Computed values

Crystal & Symmetry & Case & Functional & Remark & Result & measured \\
\hline
MgCdBe2Te4 & I-42m & - & r²SCAN+rVV10 & - & magnetic moment per atom 0.00 Bohr magnetons per atom & - \\
RbBr₂ & I4/mmm & - & the RPA on the volume (on PBEsol's orbitals) & - & equilibrium volume V0 within the random phase approximation (RPA) 39.38 Å^3/atom & - \\
LiSrFeF₆ & P2₁/c & - & r²SCAN+U & - & crystal density 3.73 g cm⁻³; signed distance to the hull of all other phases (positive above) -3 meV/atom & - \\
Cs2PdBr3Cl & Amm2 & - & r²SCAN+rVV10 & - & theoretical minimum direct energy gap 1.67 eV & - \\
Pb₂WO₅ & I4mm & - & DFT-PBE & - & formation enthalpy -1.67 eV per atom & - \\
irarsite (IrAsS) & P2₁3 & - & hybrid DFT (HSE06) & - & theoretical Eg 2.46 eV & - \\
CoAsS & Pmn21 & - & DFT (r2SCAN) & - & magnetic moment per atom 0.00 Bohr magnetons per atom & - \\
KAlS₂ & P2₁2₁2₁ & - & HSEsol & - & volume 24.4 Å^3/atom & - \\
MnAsO₄·H₂O & C2/c & - & r²SCAN+U & - & volume 10.7 Å^3/atom & volume 9.94 Å³/atom (4 K, diffraction) \\
Mg₂H₂O & P3̄m1 & - & hybrid DFT (HSE06) & - & theoretical Eg 5.59 eV & - \\
Ba₂SrV₂O₈ & P1̄ & - & a learned potential, which relaxed it where DFT didn't & - & V (MLIP-relaxed) 14.97 Å^3/atom; formation energy from geometry optimization with a machine learning interatomic potential alone -3.096 eV per atom; energy above hull after MLIP-only relaxation 3 meV/atom & - \\
AgBiTe2 & R-3m & - & hybrid DFT (HSE06) & - & theoretical minimum direct energy gap 1.38 eV & AgBiTe2 (rocksalt (B1), Fm-3m): band gap 0.3 eV \\
KCd₄P₃ & P4/mmm & - & DFT-PBE & - & volume 25.6 Å^3/atom & KCd4P3 (R-3m): volume 24.20 Å³/atom (200 K, diffraction) \\
CaCu2S2 & P-3m1 & - & HSE06 with spin-orbit coupling & - & theoretical Eg 2.42 eV & - \\
NaReO4 & I-4 & - & hybrid DFT (HSE06) & - & theoretical minimum direct energy gap 6.13 eV & - \\
AgIn₂PSe₂ & I4̄m2 & - & DFT (r2SCAN) & - & formation enthalpy -0.48 eV per atom & - \\
Ba₂Cd₃Bi₄ & Cmce & - & r²SCAN+rVV10 & - & formation enthalpy -0.60 eV per atom & - \\
TlTiTe₂ & R3m & - & r²SCAN+rVV10 & the magnetic order is undecided & site magnetic moment (max.) 0.83 Bohr magnetons; magnetisation μ0M 0.10 T; magnitude of the spin polarization at the Fermi level 37 %; energy change from FM to the most stable non-FM ordering 1.8 meV per magnetic atom & - \\
Ti₃RhIr₂Bi₃ & Imm2 & - & r²SCAN+rVV10 & - & volume 20.2 Å^3/atom & - \\
YRh2Si2 & I4/mmm & - & DFT-PBE & - & formation enthalpy -1.13 eV per atom & - \\
La2Al2Si & Cmcm & - & DFT (r2SCAN) & - & crystal density 4.63 g cm⁻³; cohesive energy (E_coh) 4.60 eV per atom; DOS at EF 0.40 per eV per atom & - \\
Mn₂FeNbO₆ & R3 & - & DFT (r2SCAN) & - & volume 11.1 Å^3/atom & - \\
LiAlO2 & I-42d & - & DFT (r2SCAN) & - & crystal density 2.72 g cm⁻³; cohesive energy (E_coh) 5.65 eV per atom & LiAlO2 (γ, P41212): density 2.55 g/cm³ \\
NiAs-type nickel bismuthide & - & - & r²SCAN+rVV10 & - & formation enthalpy 0.00 eV per atom & formation enthalpy -7.7 kJ/mol (hexagonal, 298 K) \\
PbMgCdO4 & Cmc21 & - & DFT (r2SCAN) & - & formation enthalpy -1.59 eV per atom & - \\
Gd₂Mg₇Ru & P4/mmm & - & DFT (r2SCAN) & - & formation enthalpy -0.09 eV per atom & - \\
Ti₄SnB₂Te & P6̄m2 & NSP calculation & DFT (r2SCAN) & - & bulk modulus 124 GPa & - \\
tetragonal Rb2TeI6 & P4/mnc & - & r²SCAN+rVV10 & - & volume 42.6 Å^3/atom & - \\
LiCoVF₆ & P4₂nm & - & a study of an altermagnet's splitting in HSE06 (with r²SCAN+U's k-mesh correction) & - & HSE06 mean altermagnetic band splitting 0.024 eV & - \\
Mn₃Ni₈Al₅ & Pm3̄m & - & DFT (r2SCAN) & - & crystal density 6.70 g cm⁻³; cohesive energy (E_coh) 4.59 eV per atom; DOS at EF 0.636 per eV per atom & - \\
CeNiAs₂ & P4/nmm & - & DFT (r2SCAN) & - & site magnetic moment (max.) 0.76 Bohr magnetons; magnetisation μ0M 0.01 T; magnitude of the spin polarization at the Fermi level 4 % & - \\
NaSrCrF₆ & P2₁/c & - & r²SCAN+U & - & volume 13.7 Å^3/atom & volume 13.76 Å³/atom (diffraction) \\